DFT results

| Formula | Space group | System | Functional | Remark | Result | experiment |
|---|---|---|---|---|---|---|
| Al2NP | Cm, monoclinic | - | TASK | doubtful | hole eff. mass (directional harmonic avg.) 0.466 m_e | - |
| Ni3Co5Ru2 | P3m1, trigonal | - | PET-OMat-S (machine-learned potential) | - | formation energy per atom 0.10 eV atom⁻¹ | - |
| Pt2Te | P63/mmc, hexagonal | (11-20)-oriented surface, 7.8 Å slab | PBEsol | - | WF 5.00 eV | - |
| Pb2YSbO6 | C2/m, monoclinic | yttrium-site zirconium, site fraction 1/4 | r2SCAN | - | cell length a 10.03 Å; lattice parameter b 5.837 Å; lattice constant c 5.944 Å; average distance from the dopant site to its 6 nearest neighbors 2.123 Å; lattice volume change on a per-atom basis -0.971 % | - |
| Cd2SeTe | I-42d, tetragonal | - | r2SCAN | - | hole eff. mass (directional harmonic avg.) 0.235 m_e; VRH shear modulus G 14.71 GPa; VRH Young's modulus 39.87 GPa; elastic stiffness coefficient c11 57.21 GPa; elastic stiffness coefficient c12 40.16 GPa; elastic stiffness coefficient c13 40.36 GPa | - |
| Rb3NiO2 | P42/mnm | (100) surface, 9.3 Å film | HSE06 | doubtful | calculated energy band gap 0.83 eV | - |
| ZnAu2Mg3 | P4/mmm, tetragonal | gold-site mercury, site fraction 1/16 | PBEsol | - | DOS near EF (about ±0.4 eV) 0.297 states/eV per atom | - |
| As3PTe6 | Cm, monoclinic | - | r2SCAN+D3(BJ) | - | formation energy per atom 0.06 eV atom⁻¹ | - |
| L12 Rh3V | - | vanadium-site molybdenum, site fraction 1/8 | HSE06 | - | substitution energy 0.85 eV | - |
| AgNa4Cl5 | R-3m, rhombohedral | (11-20)-oriented surface, 4.0 Å slab | PET-MAD-S 1.6 (machine-learned potential) | - | γ_surf 0.34 J/m² | - |
| Ru2Al3 | I4/mmm | (101) surface, 12.0 Å film | LDA | - | WF 4.25 eV | - |
| Sc4Sb3S | Cmmm, orthorhombic | - | vdW-DF3-opt2 | - | formation energy per atom -1.23 eV atom⁻¹ | - |
| Pb4S3Se | P21/m, monoclinic | (010)-oriented surface, 4.2 Å slab | MACE-MPA-0 (machine-learned potential) | - | γ_surf 0.16 J/m² | - |
| LuFrS2 | P63/mmc, hexagonal | (11-20)-oriented surface, 9.9 Å slab | PBEsol | - | calculated Eg (direct) 1.977 eV | - |
| LaFeCN | P4/nmm | (100) surface, 7.2 Å film | r2SCAN | - | WF 2.89 eV | - |
| Hf4SbAs | Cmcm, orthorhombic | - | PBEsol | - | volume per atom 20.1 A^3/atom | - |
| PbHfO3 | P21/m | - | PBEsol | - | calculated Eg (direct) 2.808 eV | PbHfO3 (perovskite, Pbam): band gap 3.4 eV (optical measurement) |
| Zn2AgCa2P3 | P63/mmc, hexagonal | neutral phosphorus-on-zinc antisite defect, 48-atom host supercell | HSE06 | doubtful | total magnetization of the cell 0.000 μ_B; maximum atom-resolved spin moment 0.059 μ_B | - |
| AlIn2NiIr2Ti3 | Amm2, orthorhombic | (010)-oriented surface, 19.0 Å slab | BLYP | doubtful: it includes the strain energy of another functional's geometry | γ_surf 1.10 J/m² | - |
| Ti2ScSb | Cmcm, orthorhombic | (110)-oriented surface, 7.8 Å slab | PBEsol | - | WF 3.64 eV | - |
| antiperovskite InTi3N | - | titanium-site tin, 4.17% Sn substitution | r2SCAN | doubtful: the moment doesn't fit the electron count, so bands are partly filled on this k-mesh | total magnetization of the cell 9.262 μ_B; maximum atom-resolved spin moment 0.559 μ_B | - |
| Sn8Pb2Se5Te5 | P1, triclinic | - | PBEsol | - | cell length a 4.345 Å; lattice parameter b 8.729 Å; lattice constant c 15.63 Å | - |
| W3Ta4 | Cm, monoclinic | - | r2SCAN | - | cell length a 10.26 Å; lattice parameter b 3.228 Å; lattice constant c 7.264 Å; mass per unit volume 17.79 g/cm^3; average nearest-neighbour interatomic distance 2.765 Å; angle between the a and c axes of the conventional cell 98.14 deg | - |
| TiZrSe4 | P2/m, monoclinic | zirconium-site bismuth, site fraction 1/4 | r2SCAN+D3(BJ) | - | DOS near EF (about ±0.4 eV) 0.274 states/eV per atom | - |
| VZn2O4 | C2/m, monoclinic | (100)-oriented surface, 5.1 Å slab | HSE06 | doubtful: it includes the strain energy of another functional's geometry | γ_surf 0.58 J/m² | - |
| NbTi2Si2C5 | P3m1 | neutral C-on-Si antisite (site 1 of 2), 30-atom cell, from the pure elements | SG4 | doubtful: it includes the strain energy of another functional's geometry | E_f 4.38 eV | - |
| V6GeSb | Pm-3, cubic | neutral nitrogen interstitial, 32 atoms per supercell, pure elements as reference | PET-MAD-S 1.6 (machine-learned potential) | - | E_f 0.07 eV | - |
| Ti4ZrS10 | P-3m1, trigonal | neutral sulfur-on-titanium antisite defect (site 2 of 2), 45-atom host supercell | r2SCAN0 | - | calculated largest energy gap near the Fermi level 1.587 eV; calculated energy of the lowest unoccupied state relative to the highest occupied state 1.587 eV | - |
| Sn4Co3 | R-3m, rhombohedral | neutral tin vacancy (6-fold site), 28-atom host supercell | r2SCAN | - | DOS near EF (about ±0.4 eV) 0.649 states/eV per atom; near-EF spin polarization -35.19 %; total magnetization of the cell 10.72 μ_B; maximum atom-resolved spin moment 1.506 μ_B | - |
| orthorhombic BeSiN2 | - | silicon-site tin, site fraction 1/8 | TM | doubtful: it includes the strain energy of another functional's geometry | substitution energy 4.27 eV | - |
| CuAsO2 | - | neutral Cu vacancy in a sheet, 32-atom cell, from the pure elements | TM | doubtful: it includes the strain energy of another functional's geometry | E_f 0.04 eV | - |
| Al3RhHf2 | R-3m, rhombohedral | neutral aluminum-on-rhodium antisite defect, 24-atom host supercell | r2SCAN | - | DOS near EF (about ±0.4 eV) 0.660 states/eV per atom | - |